Simulation summary

Within DFT-PBEsol, Li2B4O7 (space group I41cd) is found to have an incompressibility of 37 GPa. Within RPA, rock-salt LaN (at the r2SCAN geometry) is found to have a formation energy per atom of -1.37 eV per atom. Experimentally, it has a formation enthalpy of -301.7 kJ/mol (298 K). Within r²SCAN+DMFT on the frontier bands at 600 K, paramagnetic, trirutile NiTa2O6 (based on the r²SCAN + U crystal structure) is found to have a theoretical Eg of 4.00 eV. Within rVV10, zinc-blende CuCl (space group F-43m) is found to have an aggregate shear modulus of 7.10 GPa, an orientation-averaged Young's modulus of 20.4 GPa, an isotropic Poisson's ratio of 0.436, an elastic tensor component C11 of 58.6 GPa, an elastic tensor component C12 of 49.8 GPa and an elastic tensor component C13 of 49.8 GPa. Experiment gives it a shear modulus of 8.9 GPa, a Young's modulus of 24.8 GPa, a Poisson's ratio of 0.396 (zincblende, Hill average from single-crystal stiffnesses, ultrasonic pulse), a C11 of 47 GPa (sphalerite, 300 K) and a C12 of 36.3 GPa (sphalerite). L21 Mn2VGa was studied in revPBE, where its m_spin(Mn) equals 1.47 μ_B and its m_spin(V) equals 0.88 μ_B. When Mn2VGa (Fm-3m) is measured, the ordered moment is -1.28 μB (for Mn, 295 K, neutron diffraction at room temperature) and the ordered moment is 0.7 μB (for V, with roughly 8% anti-site disorder, at 6 K, by neutron diffraction). 211 MAX phase Cr2AlC was studied in MS2, where its aggregate shear modulus equals 132 GPa, its orientation-averaged Young's modulus equals 315 GPa, its isotropic Poisson's ratio equals 0.189, its elastic tensor component C11 equals 345 GPa, its elastic tensor component C12 equals 64.3 GPa and its elastic tensor component C13 equals 91.0 GPa. As measured, Cr2AlC (P63/mmc) has a shear modulus of 105 GPa (polycrystal, ultrasonic speeds of sound), a Young's modulus of 288 GPa (sample of density 5.1 g/cm3) and a Poisson's ratio of 0.2. Within MS2, CrC6O6 (space group Pnma, No. 62) is found to have a volume of 16.8 Å³/atom. As measured, it has a volume of 14.88 Å³/atom (11 K, diffraction). Within r²SCAN+D4, rock-salt BaS is found to have an incompressibility of 46 GPa. Experiment gives it a bulk modulus of 55.1 GPa (powder, isothermal, pressure derivative assumed 5.5, static compression). Ni3Si (space group Pm-3m) was studied in BLYP, where its formation energy per atom equals -0.28 eV per atom. Experimentally, it has a formation enthalpy of -35.5 kcal/mol (298 K). NaCl-type KI (geometry optimized at the r²SCAN+rVV10 level) was studied in HISS, where its theoretical Eg equals 5.43 eV. Experimentally, it has a band gap of 6.3 eV. Within r²SCAN+rVV10, trigonal Li2ZrF6 is found to have an atomization energy per atom of 5.34 eV per atom. alpha-Sm was studied in DFT-PBEsol, where its volume equals 31.8 Å³/atom. When Sm (R-3m) is measured, the volume is 33.12 Å³/atom (diffraction).